NiSnO3 in R-3, -2.25% uniaxial strain along [11-20] by DFT-HSE06 => unit-cell parameter a 5.252 Å, lattice constant c 14.07 Å, crystal density 6.793 g cm⁻³, mean nearest-neighbour distance 2.020 Å, minimum distance from Ni to its nearest neighbors 2.036 Å, largest Ni–ligand distance in the first coordination shell 2.160 Å
La4Ag3Zn in P4/mmm, at 8 GPa by DFT-r2SCAN => unit-cell parameter a 3.666 Å, lattice constant c 14.49 Å, crystal density 8.056 g cm⁻³, mean nearest-neighbour distance 3.149 Å
GaAl2As3 in I-4m2, at 2 GPa by DFT-r2SCAN => unit-cell parameter a 3.982 Å, lattice constant c 16.85 Å, crystal density 4.330 g cm⁻³, mean nearest-neighbour distance 2.435 Å, minimum distance from Ga to its nearest neighbors 2.438 Å, largest Ga–ligand distance in the first coordination shell 2.438 Å
TiSi3C4 in P3m1, +2.4% uniaxial strain along [1-100] by DFT-r2SCAN => unit-cell parameter a 3.179 Å, lattice constant c 10.37 Å, crystal density 3.345 g cm⁻³, mean nearest-neighbour distance 1.909 Å, minimum distance from C to its nearest neighbors 1.879 Å, largest C–ligand distance in the first coordination shell 2.075 Å
Ba2ZnSn in Fm-3m by DFT-r2SCAN => unit-cell parameter a 8.374 Å, crystal density 5.189 g cm⁻³, mean nearest-neighbour distance 3.626 Å
Ti2WMoS2Se6 in Pmm2, (010) in-plane biaxial strain of +1% by r²SCAN+D3(BJ) => unit-cell parameter a 3.356 Å, unit-cell parameter b 12.56 Å, lattice constant c 5.913 Å, crystal density 6.086 g cm⁻³, mean nearest-neighbour distance 2.495 Å, minimum distance from W to its nearest neighbors 2.531 Å
La2PdCuGe2 in P-6m2, +2.4% uniaxial strain along [1-100] by DFT-r2SCAN => unit-cell parameter a 4.380 Å, lattice constant c 8.401 Å, crystal density 7.179 g cm⁻³, mean nearest-neighbour distance 2.743 Å, minimum distance from La to its nearest neighbors 3.236 Å, largest La–ligand distance in the first coordination shell 3.329 Å
RbNaLi2S2 in P4mm by DFT-r2SCAN => unit-cell parameter a 4.138 Å, lattice constant c 7.660 Å, crystal density 2.360 g cm⁻³, mean nearest-neighbour distance 2.659 Å
Ba2LaTaO6 in C2/m by DFT-HSE06 => unit-cell parameter a 10.51 Å, unit-cell parameter b 6.088 Å, lattice constant c 6.149 Å, crystal density 7.125 g cm⁻³, mean nearest-neighbour distance 2.176 Å, β (conventional cell) 125.1 deg
AlP (aluminum monophosphide) in P42/mnm by DFT-r2SCAN => unit-cell parameter a 6.634 Å, lattice constant c 3.893 Å, crystal density 2.247 g cm⁻³, mean nearest-neighbour distance 2.352 Å, minimum distance from P to its nearest neighbors 2.352 Å, largest P–ligand distance in the first coordination shell 2.386 Å; vs measured: AlP (F-43m): density = 2.41 g/cm³
RhGeO4 in Cmmm by DFT-r2SCAN => unit-cell parameter a 6.314 Å, unit-cell parameter b 6.325 Å, lattice constant c 2.980 Å, crystal density 6.685 g cm⁻³, mean nearest-neighbour distance 1.903 Å, minimum distance from Rh to its nearest neighbors 1.960 Å
BaO2 (barium dioxide) in Cmcm, -1.2% uniaxial deformation along [010] by DFT-PBEsol (remark: doubtful) => unit-cell parameter a 6.037 Å, unit-cell parameter b 7.627 Å, mean lateral strain ε_lat 0.339 %
ordered Sn0.5Ge0.25Si0.25 in Pmm2, at 1 GPa by DFT-r2SCAN => unit-cell parameter a 4.218 Å, unit-cell parameter b 4.272 Å, lattice constant c 6.082 Å, crystal density 5.124 g cm⁻³, mean nearest-neighbour distance 2.543 Å, minimum distance from Si to its nearest neighbors 2.475 Å
V2MoO8 in Cmm2, -0.75% uniaxial deformation along [010] by DFT-r2SCAN => unit-cell parameter a 3.650 Å, unit-cell parameter b 19.00 Å, crystal density 3.743 g cm⁻³, mean nearest-neighbour distance 1.718 Å, minimum distance from Mo to its nearest neighbors 1.690 Å, largest Mo–ligand distance in the first coordination shell 1.895 Å; vs measured: V2MoO8 (Cmm2): a = 3.62, b = 19.4, c = 4.13 Å (diffraction, on the paper's own axes)
ordered Mg0.4Zn0.6S in R3m by DFT-r2SCAN => unit-cell parameter a 3.881 Å, lattice constant c 47.79 Å, crystal density 3.237 g cm⁻³, mean nearest-neighbour distance 2.361 Å
BSi2As in I-42d, +1.5% biaxial strain in the (001) plane by DFT-HSE06 => unit-cell parameter a 5.147 Å, lattice constant c 9.924 Å, crystal density 3.585 g cm⁻³, mean nearest-neighbour distance 2.126 Å, minimum distance from As to its nearest neighbors 2.401 Å, largest As–ligand distance in the first coordination shell 2.401 Å
Mg2CdZnO4 in P-4m2 by DFT-r2SCAN => unit-cell parameter a 3.308 Å, lattice constant c 9.392 Å, crystal density 4.692 g cm⁻³, mean nearest-neighbour distance 2.002 Å, minimum distance from Zn to its nearest neighbors 1.989 Å, largest Zn–ligand distance in the first coordination shell 1.989 Å
ordered Si0.5Ge0.5 in Pmm2 by DFT-r2SCAN => unit-cell parameter a 3.926 Å, unit-cell parameter b 7.849 Å, lattice constant c 5.540 Å, crystal density 3.919 g cm⁻³, mean nearest-neighbour distance 2.382 Å
MgZn2S3 in P3m1, at 0.5 GPa by DFT-r2SCAN => unit-cell parameter a 3.859 Å, lattice constant c 9.483 Å, crystal density 3.411 g cm⁻³, mean nearest-neighbour distance 2.344 Å, minimum distance from Mg to its nearest neighbors 2.394 Å, largest Mg–ligand distance in the first coordination shell 2.443 Å
YZrF6 in Fm-3m, +0.5% uniaxial deformation along [110] by DFT-r2SCAN => unit-cell parameter a 8.569 Å, crystal density 3.105 g cm⁻³, mean nearest-neighbour distance 2.109 Å, minimum distance from Zr to its nearest neighbors 2.098 Å, largest Zr–ligand distance in the first coordination shell 2.098 Å, mean lateral strain ε_lat -0.264 %
In2Ga3P4Sb in R3m, (0001) in-plane biaxial strain of +1.6% by DFT-r2SCAN => unit-cell parameter a 4.148 Å, lattice constant c 49.76 Å, crystal density 4.600 g cm⁻³, mean nearest-neighbour distance 2.458 Å, minimum distance from In to its nearest neighbors 2.547 Å, largest In–ligand distance in the first coordination shell 2.565 Å
LiS8 in P-1 by rVV10 => unit-cell parameter a 5.194 Å, crystal density 2.258 g cm⁻³, mean nearest-neighbour distance 1.995 Å, minimum distance from S to its nearest neighbors 1.920 Å, largest S–ligand distance in the first coordination shell 1.936 Å
ScAgCr2O8 in I-4m2, at 7.5 GPa by DFT-HSE06 => unit-cell parameter a 6.859 Å, lattice constant c 5.980 Å, crystal density 4.542 g cm⁻³, mean nearest-neighbour distance 1.719 Å, minimum distance from Ag to its nearest neighbors 2.241 Å, largest Ag–ligand distance in the first coordination shell 2.498 Å
WH in P63/mmc, -1.5% biaxial strain in the (0001) plane by DFT-r2SCAN => unit-cell parameter a 2.884 Å, lattice constant c 4.785 Å, crystal density 17.81 g cm⁻³, mean nearest-neighbour distance 2.050 Å, minimum distance from W to its nearest neighbors 2.050 Å, largest W–ligand distance in the first coordination shell 2.050 Å
Ti2CuPd5 in I4/mmm by DFT-r2SCAN => unit-cell parameter a 5.547 Å, lattice constant c 7.542 Å, crystal density 9.893 g cm⁻³, mean nearest-neighbour distance 2.721 Å, minimum distance from Pd to its nearest neighbors 2.721 Å, largest Pd–ligand distance in the first coordination shell 2.774 Å
Al3NP2 in P3m1 by DFT-HSE06 => unit-cell parameter a 3.605 Å, lattice constant c 8.961 Å, crystal density 2.583 g cm⁻³, mean nearest-neighbour distance 2.127 Å, minimum distance from Al to its nearest neighbors 1.887 Å, largest Al–ligand distance in the first coordination shell 2.348 Å
W2TiSiC4 in P3m1, -1% biaxial strain in the (0001) plane by DFT-r2SCAN => unit-cell parameter a 3.171 Å, lattice constant c 11.11 Å, crystal density 8.439 g cm⁻³, mean nearest-neighbour distance 1.954 Å, minimum distance from W to its nearest neighbors 1.974 Å, largest W–ligand distance in the first coordination shell 2.053 Å
CsLiMnTe2 in I-4m2 by DFT-HSE06 (remark: not the ground state) => unit-cell parameter a 4.614 Å, lattice constant c 15.73 Å, crystal density 4.463 g cm⁻³, mean nearest-neighbour distance 3.040 Å, mean Li–neighbor distance (4 nearest neighbors) 2.794 Å
ordered AuBr0.5I0.5 in P-421m, +1% uniaxial deformation along [110] by r²SCAN+D3(BJ) => unit-cell parameter a 4.260 Å, lattice constant c 13.20 Å, crystal density 8.330 g cm⁻³, mean nearest-neighbour distance 2.517 Å, minimum distance from I to its nearest neighbors 2.610 Å, largest I–ligand distance in the first coordination shell 2.610 Å
In2AlNSb2 in P3m1 by DFT-r2SCAN => unit-cell parameter a 4.168 Å, lattice constant c 10.36 Å, crystal density 5.481 g cm⁻³, mean nearest-neighbour distance 2.380 Å
B2NP in P-4m2, -2% uniaxial deformation along [001] by DFT-r2SCAN => unit-cell parameter a 2.914 Å, lattice constant c 4.053 Å, crystal density 3.213 g cm⁻³, mean nearest-neighbour distance 1.732 Å, minimum distance from B to its nearest neighbors 1.684 Å, largest B–ligand distance in the first coordination shell 1.877 Å
MgAg2SnS4 in P-42m by DFT-r2SCAN => unit-cell parameter a 5.652 Å, lattice constant c 5.978 Å, crystal density 4.235 g cm⁻³, mean nearest-neighbour distance 2.459 Å